Computed values

Q: What does GGA-PBEsol give for Sc<sub>2</sub>YN<sub>3</sub> in Immm, No. 71?
A: The calculated VBM–CBM gap is 0.00 eV.

Task: estimate the PW91 result for 21R-SiC in R3m.
Answer: calculated VBM–CBM gap 1.89 eV
Experiment gives it a band gap of 2.86 eV (21R, exciton energy gap, at 4.2 or 6 K).

Task: estimate the revPBE result for rock-salt SnTe in Fm-3m (+1% biaxial strain in the (110) plane) (remark: doubtful: so small a gap may close between the k-points).
Answer: calculated VBM–CBM gap 0.10 eV
In experiments on unstrained SnTe (NaCl type, Fm-3m), the band gap is 0.3 eV.

Task: estimate the GGA-PBE result for Al<sub>3</sub>NPAs in P3m1, No. 156 (+1% (0001) biaxial strain).
Answer: calculated VBM–CBM gap 0.00 eV

Q: What does PBE0 give for InGa<sub>5</sub>N<sub>6</sub> in P4/mmm, No. 123?
A: The calculated VBM–CBM gap is 1.55 eV.

Task: estimate the HSE06@PBE result for CdZnSSe in P3m1 (-0.8% uniaxial strain along [0001]).
Answer: calculated VBM–CBM gap 1.59 eV
Experiment gives Cd0.5Zn0.5S0.5Se0.5 (wurtzite, P63mc) a band gap of 2.43 eV (film, 300 K, optical transmission).

Q: What does GGA-PBE give for AgCuSe in P4/nmm?
A: The calculated VBM–CBM gap is 0.00 eV.

Q: What does GGA-PBE give for ZnMgSe<sub>2</sub> in Cm, No. 8 ([001] axis strained uniaxially by +1.2%)?
A: The calculated VBM–CBM gap is 1.82 eV.

Task: estimate the GW (G0W0@PBE) result for InP (-0.5% (001) biaxial strain).
Answer: calculated VBM–CBM gap 1.04 eV
When unstrained InP (sphalerite, F-43m) is measured, the band gap is 1.35 eV (at Γ).

Task: estimate the rev-vdW-DF2 result for Ge<sub>2</sub>Sc<sub>2</sub>Te<sub>5</sub> in P-3m1, No. 164.
Answer: calculated VBM–CBM gap 0.46 eV

Task: estimate the GGA-PBEsol result for AlCu<sub>2</sub>Ag in R3m, No. 160.
Answer: calculated VBM–CBM gap 0.00 eV

Task: estimate the GGA-PBEsol result for Pd<sub>2</sub>GeSi in P2<sub>1</sub>, No. 4 (+3% (100) biaxial strain).
Answer: calculated VBM–CBM gap 0.00 eV

Task: estimate the GGA-PBE result for AlIn<sub>2</sub>PAs<sub>2</sub> in I-4m2, No. 119.
Answer: calculated VBM–CBM gap 0.45 eV

Task: estimate the HSE06@PBE result for YLuAl2O6 in P-3m1 (+3.6% uniaxial strain along [0001]).
Answer: calculated VBM–CBM gap 5.39 eV

Q: What does HSE give for diamond cubic Si in Fd-3m?
A: The calculated VBM–CBM gap is 1.34 eV.
Measurements on it find a band gap of 1.12 eV (diamond cubic, 300 K, absorptance spectroscopy with Tauc analysis).

Q: What does PW91 give for W<sub>2</sub>ZrN<sub>3</sub> in I4/mmm, No. 139?
A: The calculated VBM–CBM gap is 0.00 eV.